Simulation summary

Formula & Space group & System & Theory & Remark & Result & observed \\
\hline
BeCd2HgTe4 & I-42m & - & PET-OMat-S (machine-learned potential) & - & compression modulus 39 GPa & - \\
tetragonal Zn2ZrTi & P4mm & - & r²SCAN & - & 300 K lattice-scattering resistivity in the basal plane 45.09 μΩ cm; 300 K lattice-scattering resistivity along c 92.67 μΩ cm; electron-phonon coupling parameter 0.719; mean free path l_e of conduction electrons at 300 K 2.786 nm & - \\
monoclinic Gd3GaO6 & Cm & - & GGA-PBEsol & - & speed of sound (shear waves, polycrystal) 1.913 km s⁻¹; θ_D from elastic constants 258.5 K & - \\
rock-salt GeS & Fm-3m & - & LDA & - & volume per atom 18.5 Å³/atom & GeS (Pnma): volume 20.48 Å³/atom (diffraction) \\
orthorhombic TaVIr2O8 & Immm & -1% equibiaxial strain in (001) & optB88-vdW & - & total magnetic moment per atom 0.08 μB per atom & - \\
orthorhombic Mg2SbN3 & Cmc21 & using the Mg2AsN3 cell parameters & r²SCAN & - & calculated band gap E_g 2.38 eV & - \\
monoclinic Ta2Mo2CN3 & Pm & - & GGA-PBEsol & - & average DOS within approximately ±0.2 eV of the Fermi level 0.261 states/eV per atom; G_Hill 241.9 GPa; Hill Young's modulus E_H 594.7 GPa; ν_H 0.229; polycrystalline longitudinal sound velocity 7.516 km s⁻¹; speed of sound (shear waves, polycrystal) 4.455 km s⁻¹ & - \\
monoclinic HgZn3Te2S2 & Cm & - & r2SCAN+D3(BJ) & - & conduction-band effective mass 0.12 m₀ & - \\
tetragonal CuAgB2S4 & I-4 & - & r²SCAN & - & volume per atom 15.1 Å³/atom & - \\
tetragonal Al3As2Sb & I-4m2 & -4.5% biaxial strain in (001), no Poisson relaxation & r²SCAN & - & ΔE vs. the undeformed cell 54.22 meV per atom; mean in-plane stress (negative in compression) -8.495 GPa & - \\
orthorhombic Ba4S3Te & Pmmm & - & r²SCAN & - & volume per atom 35.9 Å³/atom & - \\
tetragonal LiAg4Cl5 & I4/m & - & r²SCAN & - & frequency of the lowest Γ-point optical mode (negative values denote imaginary frequencies) 14.86 cm-1 & - \\
tetragonal Cd2AsI & I-42d & - & PET-MAD-S 1.6 (machine-learned potential) & - & compression modulus 30 GPa & - \\
tetragonal Ba2Sr2Zn4Si3Ge & I4mm & - & HSE & - & calculated band gap E_g 0.00 eV & - \\
WO3 & Pm-3m & - & TASK & - & calculated lowest direct bandgap 2.448 eV & WO3 (P21/c): smallest direct gap 3.5 eV (direct optical gap, photoelectrochemical) \\
monoclinic SnPtS3Se & Cm & +3% uniaxial strain parallel to [001] & r2SCAN+D3(BJ) & - & ΔE vs. the undeformed cell 8.045 meV per atom; axial stress under uniaxial loading (tensile positive) 3.940 GPa & - \\
NiC2N2SeS & Cm & -1.5% uniaxial strain along [010] & HISS & - & total magnetic moment per atom 0.29 μB per atom & - \\
tetragonal InPd5As & P4/mmm & - & MACE-MPA-0 (machine-learned potential) & - & frequency of the lowest Γ-point optical mode (negative values denote imaginary frequencies) 79.73 cm-1 & - \\
tetragonal Ba2CaLaSb2 & P-4m2 & using the Ba2CaScSb2 cell parameters & GGA-PBEsol & doubtful: the average over energy may be far from the value at the Fermi level itself, and can even change the other way & average DOS within approximately ±0.2 eV of the Fermi level 1.569 states/eV per atom & - \\
rhombohedral Ga2Al2BP5 & R3m & +1.5% biaxial strain in (10-10), no Poisson relaxation & GGA-PBEsol & doubtful & mean high-frequency relative permittivity 9.896; directionally averaged long-wavelength refractive index 3.146 & - \\
tetragonal Mg2Nb2Zr & I4/mmm & - & r²SCAN & - & frequency of the lowest Γ-point optical mode (negative values denote imaginary frequencies) 72.19 cm-1 & - \\
tetragonal VCo3Al2 & P4/mmm & +1.2% uniaxial strain parallel to [001] & GGA-PBEsol & - & lattice parameter a 2.808 Å; cell parameter along the c axis 8.725 Å; volumetric mass density 6.800 g/cm3; average nearest-neighbor distance ⟨d_NN⟩ 2.446 Å; shortest Co nearest-neighbour distance 2.443 Å; longest Co–X distance (X = first-shell neighbor) 2.940 Å & - \\
tetragonal Zn5Ag & P4/mmm & - & SCAN & - & average DOS within approximately ±0.2 eV of the Fermi level 0.262 states/eV per atom & - \\
LiFeF6 & P312 & - & HSE & doubtful: two programs disagree under PBEsol & highest spin magnetic moment among all atomic sites 2.601 μ_B & - \\
cubic Cs3TeO4Cl & P-43m & - & r²SCAN & - & frequency of the lowest Γ-point optical mode (negative values denote imaginary frequencies) 26.31 cm-1 & - \\
rhombohedral WMoSi3C5 & R3m & - & r²SCAN & - & formation energy per atom 0.14 eV atom⁻¹ & - \\
triclinic CuMn2As2O8 & P-1 & - & r²SCAN & - & formation energy per atom -1.52 eV atom⁻¹ & - \\
orthorhombic Sr2SnTe3Se & Ama2 & - & GGA-PBEsol & without LO-TO splitting & ω_max(Γ) 200 cm-1 & - \\
hexagonal Ca4N2ClI & P-6m2 & - & GGA-PBEsol & - & frequency of the lowest Γ-point optical mode (negative values denote imaginary frequencies) 62.90 cm-1 & - \\
trigonal Sn3Se4Te2 & P-3m1 & +1.6% uniaxial strain parallel to [11-20] & LDA & doubtful: it relaxed to a cell whose proportions differ from the given one's by over 8% & average DOS within approximately ±0.2 eV of the Fermi level 0.301 states/eV per atom; ΔE vs. the undeformed cell 1.047 meV per atom; axial stress under uniaxial loading (tensile positive) 0.740 GPa & - \\
NiAs-type AlP & P63/mmc & at 2 GPa & HSE12s & - & frequency of the lowest Γ-point optical mode (negative values denote imaginary frequencies) 193.6 cm-1 & - \\
rhombohedral GeTl2Se2O8 & R-3m & - & GGA-PBEsol & - & θ_D from elastic constants 177.1 K & - \\